Simulation summary

At the PET-OMat-S (machine-learned potential) level, Zn2AsI [R3m] (+1% biaxial strain in the (0001) plane) (remark: doubtful: it relaxed to a cell whose proportions differ from the given one's by over 8%) shows an energy difference ΔE with respect to the unstrained lattice of 1.827 meV atom⁻¹ and a mean in-plane normal stress in the tension-positive convention of 0.923 GPa.
According to vdW-DF-cx, GaS [Fm-3m] has a near-Fermi-level density of states (DOS, window half-width ≈ 0.2 eV) of 0.415 states/eV per atom, a mean carrier speed at the Fermi energy of 8.834 10⁵ m/s and a relative total energy (R-3m phase taken as zero) of 186.6 meV atom⁻¹.
According to GGA-PBE, MgHgO10 [C2/m] has a mean atomic volume of 12.1 Å^3/atom.
According to GGA-PBE, Na2CoGaO4 [P-3m1] (at 20 GPa) has a mean atomic volume of 9.1 Å^3/atom.
According to GGA-PBEsol, Ag3Cu4Al5 [Cmm2] has a mean atomic volume of 14.8 Å^3/atom.
At the PET-OMAD-S (machine-learned potential) level, InAlBi2 [R-3m] (-3% uniaxial strain along [0001]) shows a mean atomic volume of 27.6 Å^3/atom.
According to GGA-PBE, Mg3CdHgSSe4 [Pm] (+1.2% biaxial strain in the (001) plane) has a calculated band gap Eg of 0.71 eV.
At the rev-vdW-DF2 level, ZnSnS2 [P-6m2] (at 1 GPa) shows a calculated smallest direct gap of 0.314 eV.
At the MACE-MPA-0 (machine-learned potential) level, LaGdO2Te [P3m1] shows a lowest Γ-point phonon frequency excluding acoustic modes (imaginary reported as negative) of 90.86 1/cm.
According to GGA-PBEsol, 2H-SiC (started as wurtzite) has a relative total energy (R3m phase taken as zero) of 2.81 meV atom⁻¹.
According to r²SCAN, Li2BiNbO6 [R-3] has a hole effective mass (harmonic mean over directions) of 1.998 mₑ.
According to GGA-PBE, MgAl2O4 [Imma] (+2.4% biaxial strain in the (010) plane, other dimensions held) has an average nearest-neighbor distance ⟨dNN⟩ of 1.889 Å, a shortest center-to-vertex distance in the O coordination polyhedron of 1.813 Å and a distance from oxygen to the furthest atom in its first coordination sphere of 2.113 Å.
According to GGA-PBEsol, TiSiO4 [P2] (remark: doubtful) has an average electron effective mass of 5.63 mₑ.
At the HSEsol level, a free-standing 2D crystal of Pt3Ge5S3Se5 (remark: doubtful: this k-mesh is coarse for a metal) shows a work function of 4.37 eV.
According to MACE-MPA-0 (machine-learned potential), TaW3 [Pm-3n] (remark: without LO-TO splitting) has a highest optical phonon frequency at Γ of 165 1/cm.
At the GGA-PBEsol level, gupeiite (Fe3Si) (at 10 GPa) shows a mean atomic volume of 10.3 Å^3/atom. Measurements on Fe3Si (Fm-3m) at ambient pressure find a volume of 11.34 Å³/atom (diffraction).
At the rev-vdW-DF2 level, TaMoS3Se [P3m1] (-1% uniaxial strain along [1-100]) shows a near-Fermi-level density of states (DOS, window half-width ≈ 0.2 eV) of 0.432 states/eV per atom, an energy difference ΔE with respect to the unstrained lattice of 1.129 meV atom⁻¹ and a uniaxial stress (tension positive) of -1.756 GPa.
At the PBE0 level, calcite-type ScBO3 (at 6 GPa) shows a calculated smallest direct gap of 7.137 eV.
At the PET-OMat-S (machine-learned potential) level, Zr2AlC MAX phase shows a mean atomic volume of 17.4 Å^3/atom.
At the r²SCAN level, In3GaSe4 [I-42m] (-0.75% uniaxial strain along [001]) shows a cell parameter a of 8.148 Å, a unit-cell edge length c of 6.542 Å, a volumetric mass density of 5.583 g cm⁻³, an average nearest-neighbor distance ⟨dNN⟩ of 2.668 Å, a shortest center-to-vertex distance in the Ga coordination polyhedron of 2.438 Å and a distance from gallium to the furthest atom in its first coordination sphere of 2.438 Å.
According to PBE+D3, LiCl [P63mc] has a calculated smallest direct gap of 6.097 eV. Measurements on LiCl (Fm-3m) find a band gap of 9.4 eV.
At the GGA-PBE level, TiInN2 [C2/m] (+0.5% uniaxial strain along [010]) shows a cell parameter a of 10.40 Å, a cell parameter along the b axis of 3.151 Å, a unit-cell edge length c of 5.707 Å, a volumetric mass density of 6.854 g cm⁻³, an average nearest-neighbor distance ⟨dNN⟩ of 2.155 Å and a shortest center-to-vertex distance in the In coordination polyhedron of 2.223 Å.
At the LDA (VWN) level, MoP [P6_3/mmc] (started as NiAs type) (remark: doubtful: it includes the strain energy of another functional's geometry) shows an E − E(WC-type) of 57.72 meV atom⁻¹.
At the GGA-PBEsol level, rock-salt YS shows a bulk modulus of 105 GPa. In experiments on it, the bulk modulus is 96.95 GPa.